| Compound | Symmetry | Case | observed | Theory | Remark | Mean electronic relative permittivity | Long-wavelength refractive index (mean over directions) |
|---|---|---|---|---|---|---|---|
| rock-salt PbTe | Fm-3m | -2% uniaxial strain parallel to [001] | unstrained PbTe (Fm-3m): electronic permittivity = 32.8, refractive index = 5.5 (infrared) | DFT-PBE | doubtful | 27.10 | 5.206 |
| CdZn2S2Te | Imm2 | - | - | DFT-PBE | doubtful | 7.554 | 2.748 |